According to PET-OMat-S (machine-learned potential), Cd2Zn2Y2Mg (space group No. 2) (P-1-ordered, unlike-pair fraction 29%) has a heat of formation of -0.3 eV atom⁻¹.
According to EAM (force field), Cu3Au2 (space group No. 166) has a bulk elastic modulus of 137 GPa.
According to GGA-PBEsol, Bi2Zr3P (space group No. 63) has a heat of formation of -0.7 eV atom⁻¹.
At the PBEsol+SOC level, Cd3MnS3Se (space group Amm2) shows a total magnetic moment per atom of 0.6 μB per atom.
According to r2SCAN meta-GGA, Pb2BO3Br (space group P321) has a heat of formation of -1.8 eV atom⁻¹.
As measured, In (I4/mmm) has a volume of 25.49 Å³/atom (diffraction). According to GGA-PBEsol, hcp In has an atomic volume of 26 Å³ per atom.
According to LC-ωPBE, ZnCu2SiSSe3 (space group No. 8) has a reflectance at 589 nm of 13.05 %, a refractive index n (λ = 589 nm) of 2.131, an extinction coefficient at 589 nm of 0.000, a refractive index n (λ = 193 nm) of 2.617 and an extinction coefficient at 193 nm of 0.003.
At the r2SCAN meta-GGA level, Mn2B (space group I4/mcm) (at 4 GPa) shows a N(E) within ~0.2 eV of EF of 0.772 states/eV per atom.
At the GGA-PBEsol level, FeCSi (space group No. 12) (remark: not the ground state) shows a density of 5.633 g/cm³, an average nearest-neighbour interatomic distance of 1.883 Å, a unit-cell parameter a of 7.156 Å, a cell length b of 2.970 Å, a lattice parameter c of 5.554 Å and a β angle of the conventional unit cell of 106.6 °.
At the HSE06 hybrid DFT level, Mg2SiS4 (space group No. 164) (remark: doubtful: it includes the strain energy of another functional's geometry) shows a heat of formation of -1.2 eV atom⁻¹.
At the r2SCAN+D3(BJ) level, Te2Se (space group No. 160) (under biaxial strain of +2.4% in the (0001) plane, other dimensions fixed) shows an E_strain of 9.242 meV/atom and an average in-plane stress (tensile positive) of 1.945 GPa.
Measurements on unstrained Re2MnO8 (P-3m1) find a = 5.866 Å (single crystal, 295 K, single-crystal X-ray diffraction). Measurements on unstrained Re2MnO8 (phase not stated) find a density of 5.12 g/cm³. According to r2SCAN+rVV10, Re2MnO8 (space group No. 164) ((0001) plane strained biaxially by +0.5%) (remark: not the ground state) has a unit-cell parameter a of 5.853 Å, a lattice parameter c of 5.819 Å, a density of 5.342 g/cm³, an average nearest-neighbour interatomic distance of 1.759 Å, a minimum distance from Mn to its nearest neighbors of 2.101 Å and a d_max from Mn to its first coordination shell of 2.101 Å.
When unstrained Ba2In2O5 (Ima2) is measured, the volume is 16.97 Å³/atom (diffraction). At the GGA-PBEsol level, Ba2In2O5 (space group Ima2) (-1% biaxial strain in the (001) plane) shows an atomic volume of 17 Å³ per atom.
At the PBEsol+DMFT level, MgCoGe (space group No. 129) (using the CoGaGe cell parameters) shows a largest screened d-shell local moment in the paramagnetic phase of 0.219 μB, a largest instantaneous d-electron local moment of 1.326 μB and a quasiparticle mass renormalization of 1.339.
According to r2SCAN meta-GGA, Ga3NiSr (space group No. 107) has an atomic volume of 19 Å³ per atom.
At the HSE06 hybrid DFT level, FeZnRbCsH6 (space group No. 156) shows a bulk elastic modulus of 27 GPa.
At the GGA-PBEsol level, Ga2Ru3B2 (space group No. 65) (uniaxial strain ε = +2.4% along [001]) shows an atomic volume of 11 Å³ per atom.
According to SCAN+rVV10, PtMnYP2 (space group No. 119) has an atomic volume of 15 Å³ per atom.
When SnAu (δ, P63/mmc) is measured, the Young's modulus is 87 GPa (bulk specimen, nanoindentation) and the Poisson's ratio is 0.3 (bulk specimen, resonance). At the PET-MAD-S 1.6 (machine-learned potential) level, SnAu (space group No. 221) shows a G_VRH of 3.54 GPa, a Young's modulus (Voigt–Reuss–Hill average) of 10.47 GPa, a ν_VRH of 0.478, a vL (polycrystal) of 2.614 km s⁻¹, a transverse acoustic velocity vT in polycrystalline form of 0.540 km s⁻¹ and a Debye temperature ΘD from the average sound velocity of 66.01 K.
At the DFT-LDA level, C20H20S2 (space group No. 2) (external pressure of 0.5 GPa) (remark: doubtful) shows an electron effective mass m* of 3.15 m₀.
At the r2SCAN-L level, GaCr6Ge (space group No. 200) (under biaxial strain of +2.4% in the (001) plane, other dimensions fixed) shows a N(E) within ~0.2 eV of EF of 0.825 states/eV per atom.
According to DD-RSH-CAM, Li3SeH (space group No. 221) ((111) plane strained biaxially by -0.5%) has a calculated VBM–CBM gap of 5.1 eV.
According to r2SCAN meta-GGA, Cu4Ag3Pt (space group No. 25) has a unit-cell parameter a of 3.849 Å, a cell length b of 3.973 Å, a lattice parameter c of 7.424 Å, a density of 11.30 g/cm³, an average nearest-neighbour interatomic distance of 2.631 Å and a minimum distance from Pt to its nearest neighbors of 2.611 Å.
At the r2SCAN+D3(BJ) level, C4H12Br4CuN2 (space group No. 15) (external pressure of 6 GPa) shows a largest atomic spin magnetic moment of 0.479 μB.
At the HSE06+D3 level, C5FeO5 (space group No. 15) shows a minimum distance from Fe to its nearest neighbors of 1.783 Å and a d_max from Fe to its first coordination shell of 1.799 Å.
At the PET-OMat-S (machine-learned potential) level, MgMnRh2 (space group Fm-3m) (remark: not the ground state) shows an atomic volume of 14 Å³ per atom.
According to PBEsol+DMFT, CuAsN2 (space group No. 5) has a largest screened d-shell local moment in the paramagnetic phase of 0.008 μB, a largest instantaneous d-electron local moment of 0.261 μB and a quasiparticle mass renormalization of 1.000.
According to SCAN+rVV10, SnP4S7 (space group No. 164) has a heat of formation of 0.0 eV atom⁻¹.
At the r2SCAN meta-GGA level, Ga5AgRu4 (space group No. 123) shows a density of 10.16 g/cm³, an average nearest-neighbour interatomic distance of 2.586 Å, a unit-cell parameter a of 3.053 Å, a lattice parameter c of 15.09 Å and an average of the 14 shortest interatomic distances from the Ag site of 2.909 Å.
At the DFT-LDA level, BiTi7 (space group No. 139) ((110) plane strained biaxially by -1.5%) shows a N(E) within ~0.2 eV of EF of 1.388 states/eV per atom.
According to PET-OMAD-S (machine-learned potential), VZr2Si2 (space group No. 127) has an atomic volume of 17 Å³ per atom.
According to TPSS, GaMnZr2Hf3Sb2 (space group No. 38) (moments aligned ferromagnetically) has a total magnetic moment per atom of 0.4 μB per atom.